First-principles data

KTP-type RbSnO<sub>5</sub>As was studied in r2SCAN shifted to the HSE06 gap, where its refractive index at long wavelengths equals 1.70, its electronic permittivity equals 2.90, its refractive index at 589 nm equals 1.72, its birefringence at long wavelengths equals 0.002, its birefringence at 589 nm equals 0.001 and its Abbe number equals 45.
Li<sub>7</sub>P<sub>3</sub>S<sub>11</sub> [P-1] was studied in r2SCAN shifted to the HSE06 gap, where its refractive index at long wavelengths equals 2.09, its electronic permittivity equals 4.37, its refractive index at 589 nm equals 2.16, its birefringence at long wavelengths equals 0.034, its birefringence at 589 nm equals 0.040 and its Abbe number equals 21.
AgNaKSb [P2<sub>1</sub>/m] was studied in r2SCAN+rVV10 shifted to the HSE06 gap, where its refractive index at long wavelengths equals 2.91, its electronic permittivity equals 8.50, its refractive index at 589 nm equals 3.75, its birefringence at long wavelengths equals 0.612, its birefringence at 589 nm equals 1.378 and its onset of direct absorption at 1 per μm equals 1.68 eV.
Within r2SCAN+rVV10 shifted to the HSE06 gap, Al<sub>2</sub>PtBr<sub>4</sub>Cl<sub>4</sub> [C2/m] is found to have a refractive index at long wavelengths of 1.82, an electronic permittivity of 3.33, a refractive index at 589 nm of 1.87, a birefringence at long wavelengths of 0.222, a birefringence at 589 nm of 0.253 and a Abbe number of 28.
Cu<sub>2</sub>CaF<sub>11</sub> [I4/mcm] was studied in r2SCAN shifted to the HSE06 gap, where its refractive index at long wavelengths equals 2.05, its electronic permittivity equals 4.22, its refractive index at 589 nm equals 2.35, its birefringence at long wavelengths equals 0.384, its birefringence at 589 nm equals 0.629 and its onset of direct absorption at 1 per μm equals 2.58 eV.
Within r2SCAN shifted to the HSE06 gap, NbZrBi<sub>3</sub>O<sub>9</sub> [P2<sub>1</sub>] is found to have a refractive index at long wavelengths of 2.29, an electronic permittivity of 5.26, a refractive index at 589 nm of 2.37, a birefringence at long wavelengths of 0.042, a birefringence at 589 nm of 0.049 and a Abbe number of 24.
Hg2VO3(AsO4) [Cm] was studied in r2SCAN shifted to the HSE06 gap, where its refractive index at long wavelengths equals 2.07, its electronic permittivity equals 4.27, its refractive index at 589 nm equals 2.14, its birefringence at long wavelengths equals 0.141, its birefringence at 589 nm equals 0.165 and its Abbe number equals 18.
Within r2SCAN shifted to the HSE06 gap, ScNaRbF<sub>5</sub> [C2/c] is found to have a refractive index at long wavelengths of 1.40, an electronic permittivity of 1.97, a refractive index at 589 nm of 1.41, a birefringence at long wavelengths of 0.022, a birefringence at 589 nm of 0.024 and a Abbe number of 82.
Within r2SCAN+rVV10 shifted to the HSE06 gap, SmPmRb<sub>2</sub>Te<sub>4</sub> [P2/m] is found to have a refractive index at long wavelengths of 2.49, an electronic permittivity of 6.21, a refractive index at 589 nm of 2.83, a birefringence at long wavelengths of 0.169, a birefringence at 589 nm of 0.325 and an onset of direct absorption at 1 per μm of 2.66 eV.
RbCsSiSeS<sub>2</sub> [C2/m] was studied in r2SCAN+rVV10 shifted to the HSE06 gap, where its refractive index at long wavelengths equals 1.94, its electronic permittivity equals 3.77, its refractive index at 589 nm equals 2.00, its birefringence at long wavelengths equals 0.127, its birefringence at 589 nm equals 0.153 and its Abbe number equals 22.
ZrAg<sub>2</sub>Rb<sub>2</sub>S<sub>4</sub> [C222] was studied in r2SCAN+rVV10 shifted to the HSE06 gap, where its refractive index at long wavelengths equals 2.19, its electronic permittivity equals 4.78, its refractive index at 589 nm equals 2.30, its birefringence at long wavelengths equals 0.061, its birefringence at 589 nm equals 0.068 and its Abbe number equals 14.
When Si3N4 (P63/m) is measured, the refractive index is 2.05 (β, at 589 nm, least principal value) and the electronic permittivity is 4. β-Si3N4 [P63/m] was studied in r2SCAN shifted to the HSE06 gap, where its refractive index at long wavelengths equals 1.95, its electronic permittivity equals 3.82, its refractive index at 589 nm equals 1.98, its birefringence at long wavelengths equals 0.014, its birefringence at 589 nm equals 0.014 and its Abbe number equals 55.
ordered Cs<sub>0.5</sub>Rb<sub>0.5</sub>ZnAs [P-3m1] was studied in r2SCAN+rVV10 shifted to the HSE06 gap, where its refractive index at long wavelengths equals 2.82, its electronic permittivity equals 7.93, its refractive index at 589 nm equals 3.15, its birefringence at long wavelengths equals 0.811, its birefringence at 589 nm equals 1.030 and its onset of direct absorption at 1 per μm equals 1.14 eV.
Within r2SCAN shifted to the HSE06 gap + spin-orbit coupling, Bi<sub>5</sub>Ba<sub>8</sub>F [I-4] is found to have a refractive index at long wavelengths of 3.28, an electronic permittivity of 10.8, a refractive index at 589 nm of 3.22, a birefringence at long wavelengths of 0.229, a birefringence at 589 nm of 0.230 and an onset of direct absorption at 1 per μm of 0.74 eV.
Within r2SCAN shifted to the HSE06 gap, Tc<sub>2</sub>CuTlO<sub>8</sub> [C2/m] is found to have a refractive index at long wavelengths of 2.55, an electronic permittivity of 6.53, a refractive index at 589 nm of 3.39, a birefringence at long wavelengths of 0.325, a birefringence at 589 nm of 0.984 and an onset of direct absorption at 1 per μm of 1.43 eV.
C<sub>32</sub>H<sub>26</sub>N<sub>2</sub>O<sub>2</sub>S<sub>4</sub> [P-1] was studied in r2SCAN+rVV10 shifted to the HSE06 gap, where its refractive index at long wavelengths equals 2.12, its electronic permittivity equals 4.49, its refractive index at 589 nm equals 2.86, its birefringence at long wavelengths equals 0.852, its birefringence at 589 nm equals 2.605 and its onset of direct absorption at 1 per μm equals 1.33 eV.
BeCa<sub>2</sub>N<sub>2</sub> [I4/mmm] was studied in r2SCAN shifted to the HSE06 gap, where its refractive index at long wavelengths equals 2.21, its electronic permittivity equals 4.90, its refractive index at 589 nm equals 2.35, its birefringence at long wavelengths equals 0.229, its birefringence at 589 nm equals 0.301 and its onset of direct absorption at 1 per μm equals 2.98 eV.
Within r2SCAN+rVV10 shifted to the HSE06 gap, C<sub>9</sub>H<sub>18</sub>N<sub>4</sub>O<sub>5</sub> [P2<sub>1</sub>] is found to have a refractive index at long wavelengths of 1.63, an electronic permittivity of 2.66, a refractive index at 589 nm of 1.65, a birefringence at long wavelengths of 0.082, a birefringence at 589 nm of 0.090 and a Abbe number of 44.
Within r2SCAN shifted to the HSE06 gap, Li<sub>2</sub>SbBS<sub>4</sub> [Pmn2<sub>1</sub>] is found to have a refractive index at long wavelengths of 2.71, an electronic permittivity of 7.37, a refractive index at 589 nm of 3.21, a birefringence at long wavelengths of 0.717, a birefringence at 589 nm of 1.394 and an onset of direct absorption at 1 per μm of 2.28 eV.
ZrBaLi<sub>2</sub>F<sub>8</sub> [I-4] was studied in r2SCAN shifted to the HSE06 gap, where its refractive index at long wavelengths equals 1.50, its electronic permittivity equals 2.26, its refractive index at 589 nm equals 1.51, its birefringence at long wavelengths equals 0.008, its birefringence at 589 nm equals 0.009 and its Abbe number equals 88.
Within r2SCAN shifted to the HSE06 gap, RuCs<sub>2</sub>Te<sub>3</sub>O<sub>12</sub> [R-3m] is found to have a refractive index at long wavelengths of 2.13, an electronic permittivity of 4.53, a refractive index at 589 nm of 2.33, a birefringence at long wavelengths of 0.219, a birefringence at 589 nm of 0.426 and an onset of direct absorption at 1 per μm of 2.17 eV.
Li2FeTiO4 [Cc] was studied in r2SCAN+U shifted to the HSE06 gap, where its refractive index at long wavelengths equals 2.22, its electronic permittivity equals 4.93, its refractive index at 589 nm equals 2.56, its birefringence at long wavelengths equals 0.100, its birefringence at 589 nm equals 0.308 and its onset of direct absorption at 1 per μm equals 2.19 eV.
Sr2BiOsO6 [C2/m] was studied in r2SCAN shifted to the HSE06 gap, where its refractive index at long wavelengths equals 2.43, its electronic permittivity equals 5.92, its refractive index at 589 nm equals 2.78, its birefringence at long wavelengths equals 0.081, its birefringence at 589 nm equals 0.169 and its onset of direct absorption at 1 per μm equals 2.28 eV.
Within r2SCAN+rVV10 shifted to the HSE06 gap, NbSr<sub>3</sub>As<sub>3</sub>O [Pnma] is found to have a refractive index at long wavelengths of 2.78, an electronic permittivity of 7.70, a refractive index at 589 nm of 3.81, a birefringence at long wavelengths of 0.463, a birefringence at 589 nm of 1.363 and an onset of direct absorption at 1 per μm of 1.92 eV.